LaScCu₂O₂Te₂ (No. 99), with the lattice vectors of LuScCu₂O₂Te₂; DFT-r2SCAN; calculated band gap 0.74 eV
In₂GaSe₃ (No. 12); PET-OMat-S+D3(BJ) (machine-learned potential); shear modulus (Hill average) 14.52 GPa; Young's modulus (Hill average) 36.41 GPa; highest zone-centre vibration of the computed cell 256.5 cm⁻¹; energy of mixing from GaSe and InSe in the C2/m structure 5.074 meV/atom; Poisson's ratio (Hill average) 0.253
HfW₂NbSi₄ (No. 6); DFT (LDA); density of states within about 0.2 eV of the Fermi level 0.429 states/eV per atom
MgCN2 (R-3m), -2% biaxial strain in the (0001) plane; WC; volume 10.5 Å³/atom
Mo, biaxial ε∥ = -0.8%, (110) plane; MEAM (force field); volume 15.4 Å³/atom [measured: unstrained Mo (Im-3m): volume = 15.58 Å³/atom (diffraction)]
W₃VC₄ (No. 25); HISS+SOC; density of states within about 0.2 eV of the Fermi level 0.321 states/eV per atom
CsInCl₃ (No. 225); DFT-PBEsol; lattice constant a 10.88 Å; density 3.647 g/cm³; mean distance to the nearest neighbour 2.834 Å
FeIn (No. 123); DFT-PBEsol (remark: without LO-TO splitting); highest zone-center phonon 215 cm-1
SrPd₂Au₄ (No. 139); PET-MAD-S 1.6 (machine-learned potential); shear modulus (Hill average) 26.16 GPa; Young's modulus (Hill average) 72.33 GPa; elastic constant C11 129.0 GPa; elastic constant C12 99.75 GPa; elastic constant C13 71.89 GPa; elastic constant C33 178.5 GPa
AuNi₃ (No. 221); RPA@PBEsol (remark: doubtful: it includes the strain energy of another functional's geometry); formation energy 0.05 eV/atom
GaAl₃As₂PSb (No. 8); PET-OMat-S (machine-learned potential) (remark: without LO-TO splitting); highest zone-center phonon 373 cm-1
MoSbAs (No. 12); DFT-HSE06; density of states within about 0.2 eV of the Fermi level 0.277 states/eV per atom
ScAu2Sn (I4/mmm); PET-OMAD-S (machine-learned potential) (remark: doubtful); shear modulus (Hill average) 13.24 GPa; Young's modulus (Hill average) 38.12 GPa; elastic constant C11 145.2 GPa; elastic constant C12 65.59 GPa; elastic constant C13 104.6 GPa; elastic constant C33 106.5 GPa
NiZnAl (No. 131); TM; calculated band gap 0.00 eV
BaSrO₂ (No. 51), 1/1 SL; DFT-HSE06; calculated band gap 3.81 eV
ilmenite-type CaSnO₃, uniaxial [112̄0] strain of -2%; DFT-PBEsol; volume 13.2 Å³/atom [measured: unstrained CaSnO3 (R-3): volume = 13.29 Å³/atom (diffraction)]
CrFe₄Pt (No. 216); DFT-r2SCAN; density of states within about 0.2 eV of the Fermi level 0.671 states/eV per atom; spin polarisation near the Fermi level -30.87 %; largest spin moment on one atom 3.437 μB
Hf₂ZrTiN₂ (No. 38); PET-MAD-S 1.6 (machine-learned potential); volume 14.7 Å³/atom
Cd₂HgZnSTe₃ (No. 38); PET-OMat-S (machine-learned potential); formation energy -0.37 eV/atom
Mg₃Ir₂RuIn₃ (No. 189); DFT-PBEsol; bulk modulus 120 GPa
CsKS (No. 131); DFT-r2SCAN (remark: without LO-TO splitting); highest zone-center phonon 179 cm-1
YCu2Al3 (P6/mmm), +4.5% shear strain between [0001] and [11-20]; DFT (LDA); lowest optical phonon at the zone centre (negative if imaginary) 129.1 cm⁻¹
TiRh3 (Pm-3m), -3% uniaxial strain along [111]; BEEF-vdW; volume 14.2 Å³/atom [measured: unstrained TiRh3 (Pm-3m): volume = 13.96 Å³/atom (diffraction)]
CuHg2GaS4 (I-4); DFT (LDA); volume 20.8 Å³/atom